Measurements on unstrained SrTiO3 (Pm-3m) find a volume of 11.85 Å³/atom (diffraction). Within rigid-ion Morse (force field), cubic strontium titanate [Pm3̄m] (uniaxially strained by +1.6% along [111]) is found to have a volume per atom of 12.2 Å³/atom.

In the lab, unstrained Al2SiO5 (P-1) shows a volume of 9.19 Å³/atom (diffraction). Within rigid-ion Morse (force field), kyanite (Al₂SiO₅) [P1̄] (uniaxially strained by +2% along [001]) is found to have a volume per atom of 9.2 Å³/atom.

Within PET-OMat-S (machine-learned potential), hexagonal CuIn₂SnO₆ [P6̄m2] (at 10 gigapascals) is found to have a volume per atom of 12.2 Å³/atom.

Within PET-MAD-S 1.6 (machine-learned potential), trigonal ordered CdS₀.₅Se₀.₅ [P3m1] is found to have a volume per atom of 27.0 Å³/atom.

Within PET-OMat-S (machine-learned potential), tetragonal Ni₂NCl [P4̄m2] is found to have a volume per atom of 13.4 Å³/atom.

In experiments on Cs2S (Pnma), the volume is 39.93 Å³/atom (diffraction). Within DFT (PBE), hexagonal cesium sulfide [P6₃/mmc] is found to have a volume per atom of 40.2 Å³/atom.

trigonal MoTaC₂ [P3̄m1] was studied in LAK, where its volume per atom equals 11.4 Å³/atom.

Within r2SCAN meta-GGA, MgZnSe2 [Cm] (-0.8% biaxial strain in the (100) plane) is found to have a volume per atom of 24.3 Å³/atom.

Within optB86b-vdW, orthorhombic TaTi₃Si₄ [Pmmm] is found to have a volume per atom of 14.8 Å³/atom.

trigonal ordered PbGe₀.₅Sn₀.₅ [P3m1] (at 3 gigapascals) was studied in DFT-LDA, where its volume per atom equals 31.9 Å³/atom.

CoZrP2 [P4/nmm] (+3% uniaxial strain along [001]) was studied in MACE-MPA-0 (machine-learned potential), where its volume per atom equals 14.4 Å³/atom.

Within DFT (PBE), Hf2N2O [Imm2] is found to have a volume per atom of 20.5 Å³/atom.

Experimentally, unstrained Ag2Se (P212121) has a volume of 19.86 Å³/atom (290 K, diffraction). Within PET-MAD-S 1.6 (machine-learned potential), orthorhombic silver selenide (biaxial ε∥ = +1.5%, (001) plane) is found to have a volume per atom of 20.2 Å³/atom.

rhombohedral BaMgTi₂O₆ [R3m] was studied in SevenNet-l3i5+D3(BJ) (machine-learned potential), where its volume per atom equals 12.6 Å³/atom.

orthorhombic Al₂B₂N₃Sb [Amm2] was studied in PET-MAD-S 1.6 (machine-learned potential), where its volume per atom equals 15.0 Å³/atom.

Within PBEsol+U, BaMgHfTiO6 [F-43m] is found to have a volume per atom of 12.9 Å³/atom.